We ran PBEsol on orthorhombic Ta2CSi (space group Pmm2, no. 25) (on the lattice of W2CSi) and found that its density of states within about 0.2 eV of the Fermi level is 0.579 states/eV per atom, its mean Fermi velocity is 3.639 10⁵ m/s, its Drude plasma energy (mean over directions) is 4.547 eV and its resistivity times mean free path, ρλ (mean over directions) is 10.18 10⁻¹⁶ Ω m².

When tetragonal ordered Ga0.5In0.5P (space group P-4m2, no. 115) is calculated with PBE0@PBE, the computed smallest direct gap is 2.477 eV. When Ga0.5In0.5P (alloy, F-43m) is measured, the band gap is 1.9 eV (295 K).

We ran PBE on rhombohedral ordered In0.5Al0.5N (space group R3m, no. 160) (+3% biaxial strain in the (0001) plane) and found that its hole mass (harmonic mean over directions) is 0.315 m_e.

We ran PET-OMAD-S (machine-learned potential) on cubic ScCu2Al (space group Fm-3m, no. 225) and found that its shear modulus (Hill average) is 45.16 GPa, its Young's modulus (Hill average) is 118.8 GPa, its elastic constant C11 is 142.0 GPa, its elastic constant C12 is 89.67 GPa, its elastic constant C44 is 65.06 GPa and its Poisson's ratio (Hill average) is 0.315.

We ran PBEsol on trigonal ordered Si0.5Ge0.5 (space group P-3m1, no. 164) and found that its volume is 21.3 Å³/atom.

When cubic Ni3Si (space group Pm-3m, no. 221) (at 1.5 GPa) is calculated with PBEsol, the mean Fermi velocity is 1.671 10⁵ m/s, the Drude plasma energy (mean over directions) is 1.856 eV and the resistivity times mean free path, ρλ (mean over directions) is 24.11 10⁻¹⁶ Ω m².

We ran GW (G0W0 from PBE) on B1 PbS (at 2 GPa) and found that its computed band gap is 0.48 eV. In the lab, PbS (Fm-3m) at ambient pressure shows a band gap of 0.41 eV (direct).

When cubic ScAuSi (space group F-43m, no. 216) is calculated with PBEsol, the mean electron effective mass is 0.63 m_e.

We ran r2SCAN on B2NP (space group P-4m2) (-1.5% biaxial strain in the (001) plane) and found that its strain normal to the (001) plane is 0.713 %.

We ran LDA on AlB2-type ZrB2 (space group P6/mmm) (at 7.5 GPa) and found that its density of states within about 0.2 eV of the Fermi level is 0.099 states/eV per atom.

We ran PBEsol on TiWIrCu (space group P4mm) and found that its lowest optical phonon at the zone centre (negative if imaginary) is 156.4 cm⁻¹.

We ran GW (G0W0 from PBE) on orthorhombic FeSe2 (+2.4% biaxial strain in the (100) plane) and found that its computed smallest direct gap is 0.666 eV.

We ran PET-OMAD-S (machine-learned potential) on MgZn2SSe2 (space group I-4m2) and found that its volume is 22.4 Å³/atom.

When cubic ordered Mg0.75Zn0.25S (space group P-43m, no. 215) is calculated with PET-MAD-S 1.6 (machine-learned potential), the volume is 21.9 Å³/atom.

We ran PBE on tetragonal B2NAs (space group P-4m2, no. 115) (-3% uniaxial strain along [110]) and found that its volume is 9.5 Å³/atom.

When MoTaCN (space group P3m1) is calculated with PET-OMat-S (machine-learned potential), the volume is 10.5 Å³/atom.